Computed values

Compound & Space group & Functional & Remark & Calculated VBM–CBM gap [eV] & measured \\
\hline
TiFeCoSi (titanium iron cobalt silicide) & F-43m & r2SCAN & - & 0.00 & - \\
Er$_{4}$C$_{2}$O & R-3m & r2SCAN & 4f levels left out & 0.00 & - \\
Pr2(CN2)3 & C2/m & DD-r2SCANH & 4f levels left out & 4.38 & - \\
rubidium aluminate & Fd-3m & an optimally tuned hybrid with spin-orbit coupling & - & 6.83 & - \\
CsGdZnO3 & Cmcm & HSE06 & - & 4.38 & - \\
CuAu-ordered InGaP2 & P-4m2 & HSE06 & - & 1.82 & InGaP2 (phase not stated): band gap = 1.83 eV (p-type) \\
spinel MnFe2O4 & Fd-3m & HSE06 & - & 1.34 & MnFe2O4 (Fd-3m): band gap = 1.5 eV (nanostructure, 6 nm, diffuse reflectance) \\
LiIn3Sb2Te2 & P-4m2 & HSE06 & - & 0.92 & - \\
Ba$_{2}$CdTeO$_{6}$ & R-3 & HSE06 & - & 2.92 & Ba2CdTeO6 (I4/m): band gap = 3.3 eV (powder, diffuse reflectance) \\
MgCu$_2$SiTe$_4$ & No. 121 & HSEsol & - & 1.63 & - \\
Ba$_{6}$O$_{5}$ (barium oxide) & C2/m & r2SCAN & - & 0.00 & - \\
CsKTe (cesium potassium telluride) & P4/nmm & HSE06+D3 & - & 2.96 & - \\
Sr-Bi compound SrBi$_{2}$ & C2/m & r2SCAN+rVV10 & - & 0.00 & - \\
Ba3Tm4O9 & R3 & DD-r2SCANH & 4f levels left out & 6.21 & - \\
InTeS & P2$_{1}$/c & HSEsol & - & 0.53 & - \\
Ca-Lu-Hg compound CaLuHg$_{6}$ & P-6m2 & r2SCAN & - & 0.00 & - \\
Tm$_{3}$Sb$_{5}$O$_{12}$ & I-43m & r2SCAN & 4f levels left out & 3.60 & - \\
TiTe$_{5}$ (titanium telluride) & Cmcm & optB86b-vdW & - & 0.00 & - \\
CsErS$_{2}$ (cesium erbium sulfide) & R-3m & HSE06 & 4f levels left out & 3.00 & - \\
vanadium pentoxide & Pmmn & HSE06 & - & 3.73 & optical gap = 2.38 eV (orthorhombic layered (Pmmn), optical reflectance) \\
NaGaW$_{2}$O$_{8}$ (sodium gallium tungsten oxide) & C2/c & HSE06 & - & 6.08 & - \\
Th$_{4}$Co$_{3}$Sb$_{8}$ (thorium cobalt antimonide) & P-42m & r2SCAN+rVV10 & - & 0.00 & - \\
potassium tetrabromoplatinate(II) & P4/mmm & HSE06 & - & 2.81 & - \\
Pd$_{3}$Ge$_{2}$ (palladium germanide) & Cmcm & r2SCAN+rVV10 & - & 0.00 & - \\